DFT results

We ran PBEsol on O3-ScNaO2 (external pressure of 4 GPa) and found that its lattice constant a is 3.115 Å, its unit-cell edge length c is 15.92 Å, its calculated density is 3.722 g/cm^3, its mean nearest-neighbor separation is 2.174 Å, its shortest Na–neighbor distance in the first coordination shell is 2.378 Å and its longest center-to-vertex distance in the Na coordination polyhedron is 2.378 Å. Measurements on ScNaO2 (R-3m) at ambient pressure find a = 3.166, c = 16.27 Å (diffraction). We ran PBEsol on α-quartz silica (uniaxial strain ε = +2.4% along [0001]) and found that its lattice constant a is 4.955 Å, its unit-cell edge length c is 5.584 Å, its calculated density is 2.521 g/cm^3, its mean nearest-neighbor separation is 1.621 Å, its shortest Si–neighbor distance in the first coordination shell is 1.621 Å and its longest center-to-vertex distance in the Si coordination polyhedron is 1.625 Å. As measured, unstrained SiO2 (quartz, P3121) has a = 4.913, c = 5.405 Å (298 K). As measured, unstrained SiO2 (β-quartz (low-temperature, trigonal), P3121) has a density of 2.65 g/cm³ (298 K). We ran PBEsol on GaCaSiH [#156] (-3% (0001) biaxial strain) and found that its lattice constant a is 3.932 Å, its unit-cell edge length c is 4.716 Å, its calculated density is 3.653 g/cm^3, its shortest Ca–neighbor distance in the first coordination shell is 2.291 Å and its longest center-to-vertex distance in the Ca coordination polyhedron is 2.291 Å. Experiment gives unstrained GaCaSiH (P3m1) a = 4.091, c = 4.763 Å (diffraction). When cubic Laves phase Al2Ca is calculated with PBEsol, the lattice constant a is 7.949 Å, the calculated density is 2.487 g/cm^3 and the mean nearest-neighbor separation is 2.972 Å. Experimentally, Al2Ca (Fd-3m) has a = 8.06 Å (cF24) and a density of 2.405 g/cm³ (X-ray density). We ran r2SCAN on ferroelectric sodium nitrite (+0.5% (010) biaxial strain) (remark: doubtful) and found that its lattice constant a is 3.474 Å, its shortest Na–neighbor distance in the first coordination shell is 2.428 Å and its longest center-to-vertex distance in the Na coordination polyhedron is 2.570 Å. In the lab, NaNO2 (Imm2) shows a = 3.665, b = 5.358, c = 5.67 Å (diffraction, on the paper's own axes). We ran PBEsol on K2PdBr4 [P4/mmm] and found that its lattice constant a is 7.343 Å, its unit-cell edge length c is 4.300 Å, its calculated density is 3.611 g/cm^3 and its mean nearest-neighbor separation is 2.702 Å. As measured, it has a = 7.409, c = 4.309 Å (X-ray diffraction) and a density of 3.559 g/cm³. We ran PBEsol on zinc germanium nitride (ZnGeN2) [#166] (+1% (0001) biaxial strain) and found that its lattice constant a is 2.984 Å, its unit-cell edge length c is 14.99 Å, its calculated density is 7.157 g/cm^3, its mean nearest-neighbor separation is 2.087 Å, its shortest Ge–neighbor distance in the first coordination shell is 2.044 Å and its longest center-to-vertex distance in the Ge coordination polyhedron is 2.044 Å. When B3 beryllium sulfide (external pressure of 9 GPa) is calculated with PBEsol, the lattice constant a is 4.724 Å, the calculated density is 2.588 g/cm^3, the mean nearest-neighbor separation is 2.045 Å, the shortest Be–neighbor distance in the first coordination shell is 2.045 Å, the longest center-to-vertex distance in the Be coordination polyhedron is 2.045 Å and the volumetric strain is -7.652 %. When BeS (cubic, F-43m) at ambient pressure is measured, the density is 2.36 g/cm³ (298 K). When BeS (zinc blende, F-43m) at ambient pressure is measured, a = 4.862 Å. When NbSiAs [#129] (external pressure of 6 GPa) is calculated with PBEsol, the lattice constant a is 3.435 Å, the unit-cell edge length c is 7.794 Å, the calculated density is 7.075 g/cm^3, the mean nearest-neighbor separation is 2.567 Å, the shortest Nb–neighbor distance in the first coordination shell is 2.626 Å and the longest center-to-vertex distance in the Nb coordination polyhedron is 2.770 Å. Measurements on NbSiAs (P4/nmm) at ambient pressure find a = 3.491, c = 7.899 Å. We ran PBEsol on NaCl-type lanthanum monosulfide and found that its lattice constant a is 5.806 Å, its calculated density is 5.803 g/cm^3 and its mean nearest-neighbor separation is 2.903 Å. In the lab, it shows a = 5.854 Å and a density of 5.61 g/cm³ (cubic, 298 K). When zinc-blende ZnS [F-43m] (-1.5% uniaxial strain along [111]) is calculated with PBEsol, the lattice constant a is 5.339 Å, the calculated density is 4.253 g/cm^3, the mean nearest-neighbor separation is 2.305 Å, the shortest Zn–neighbor distance in the first coordination shell is 2.305 Å and the longest center-to-vertex distance in the Zn coordination polyhedron is 2.314 Å. Experimentally, unstrained ZnS (sphalerite, F-43m) has a = 5.4 Å. Experimentally, unstrained ZnS (α, cubic, F-43m) has a density of 4.09 g/cm³ (293 K). We ran PBEsol on CdBeSSe [#156] and found that its lattice constant a is 3.797 Å, its unit-cell edge length c is 6.579 Å, its calculated density is 4.698 g/cm^3, its mean nearest-neighbor separation is 2.284 Å, its shortest Se–neighbor distance in the first coordination shell is 2.193 Å and its longest center-to-vertex distance in the Se coordination polyhedron is 2.193 Å. We ran PBEsol on antiperovskite Ca3GeN and found that its lattice constant a is 4.755 Å, its calculated density is 3.194 g/cm^3 and its mean nearest-neighbor separation is 2.575 Å. Experiment gives Ca3GeN (Pm-3m) a = 4.757 Å (powder X-ray diffraction). We ran PBEsol on CaF2-type cobalt disilicide (external pressure of 10 GPa) and found that its lattice constant a is 5.231 Å, its calculated density is 5.342 g/cm^3, its mean nearest-neighbor separation is 2.265 Å, its shortest Si–neighbor distance in the first coordination shell is 2.265 Å, its longest center-to-vertex distance in the Si coordination polyhedron is 2.265 Å and its volumetric strain is -4.533 %. When CoSi2 (cubic, Fm-3m) at ambient pressure is measured, the density is 4.94 g/cm³ (theoretical density). When CoSi2 (fluorite, Fm-3m) at ambient pressure is measured, a = 5.36 Å (298 K). We ran PBEsol on Heusler GaNi2Ta and found that its lattice constant a is 5.905 Å, its calculated density is 11.87 g/cm^3 and its mean nearest-neighbor separation is 2.557 Å. Experiment gives it a = 5.933 Å (diffraction). When graphite (C) [P63/mmc] (-1% biaxial strain in the (0001) plane) is calculated with rev-vdW-DF2, the lattice constant a is 2.440 Å, the unit-cell edge length c is 6.567 Å, the calculated density is 2.355 g/cm^3, the mean nearest-neighbor separation is 1.409 Å, the shortest C–neighbor distance in the first coordination shell is 1.409 Å and the longest center-to-vertex distance in the C coordination polyhedron is 1.409 Å. Measurements on unstrained C (graphite, P63/mmc) find a density of 2.26 g/cm³ (298 K). Measurements on unstrained C (graphite, hP4, P63/mmc) find a = 2.461, c = 6.709 Å (298 K).